First-principles data

r²SCAN predicts that K3TlF6 (Pn-3) has a calculated bandgap energy of 4.52 eV.
HSE06+D3 predicts that InGa3Te4 (R3m) has a calculated bandgap energy of 0.61 eV.
B3LYP gives Na3N (Pm-3m) a calculated bandgap energy of 0.00 eV.
HSE06 predicts that Rb3AgSn4 (Pmmn) has a calculated bandgap energy of 0.91 eV.
HSE06 predicts that RbAg3TeSe (C2/m) has a calculated bandgap energy of 0.76 eV.
PBEsol gives TiNbMo4 (P4/mmm) a calculated bandgap energy of 0.00 eV.
r²SCAN gives wurtzite GaP (P6_3mc) a calculated bandgap energy of 1.73 eV. In the lab, GaP (P63mc) shows a band gap of 2.19 eV (nanostructure, film, 10 K, photoluminescence excitation).
r²SCAN predicts that AgTiF5 (Immm) has a calculated bandgap energy of 1.87 eV.
r²SCAN gives rhombohedral K2Sn2O3 (R-3m) a calculated bandgap energy of 1.36 eV.
HSE06 gives MgGeN2 (I-42d) a calculated bandgap energy of 3.96 eV. In experiments on MgGeN2 (Pna21), the band gap is 4.28 eV (film, optical transmittance).
r2SCAN+rVV10 gives NdAsTe (Pnma) (remark: 4f levels left out) a calculated bandgap energy of 0.25 eV.
r2SCAN+rVV10 predicts that Ba3SnO5 (I4cm) has a calculated bandgap energy of 2.26 eV.
r2SCAN+rVV10 gives Zr2O3(C4O4) (Cmmm) a calculated bandgap energy of 2.63 eV.
HSE06 predicts that NaDyTi2O6 (Pmn2_1) (remark: 4f levels left out) has a calculated bandgap energy of 4.06 eV.
DD-r2SCANH with spin-orbit coupling gives WSeBr4 (I4) a calculated bandgap energy of 2.55 eV.
HSE06 gives Pb5Te4Se (R-3m) a calculated bandgap energy of 1.03 eV.
HSE06 gives Li3MgZn2N3 (Imm2) a calculated bandgap energy of 2.45 eV.
HSE06 gives FrLaO2 (P6_3/mmc) a calculated bandgap energy of 4.13 eV.
r2SCAN+rVV10 predicts that In2Te3Se2 (Cmc21) has a calculated bandgap energy of 0.91 eV.
r²SCAN gives Ir2BeZn (Fm-3m) a calculated bandgap energy of 0.00 eV.
G0W0 with spin-orbit coupling gives CsIO3 (R3m) a calculated bandgap energy of 5.02 eV. When CsIO3 (R3m) is measured, the band gap is 4.2 eV (powder).
HSE06 predicts that AgPbSeI (P3m1) has a calculated bandgap energy of 1.68 eV.
HSE06 predicts that BaTi2O5 (Pnma) has a calculated bandgap energy of 4.50 eV. Measurements on BaTi2O5 (C2) find an optical gap of 3.4 eV (roughly, at an unstated temperature, from the optical absorption edge, on a single crystal).
HSE06 gives GaCl3 (C2/m) a calculated bandgap energy of 5.44 eV.